DFT results

With SevenNet-l3i5 (machine-learned potential), we obtain for Cu2CoSnSe4 (I-42m) an atomic volume of 23.0 Å^3/atom. When it is measured, the volume is 22.72 Å³/atom (diffraction).
With DFT (PBEsol), we obtain for tetragonal Au2La4O (I4/mmm) a C33 of 117.4 GPa, a C44 of 14.20 GPa, a νH of 0.368, an isotropic aggregate VP of 3.445 km s⁻¹, a transverse acoustic velocity vT in polycrystalline form of 1.576 km s⁻¹ and a θD from the mean sound velocity of 178.4 K.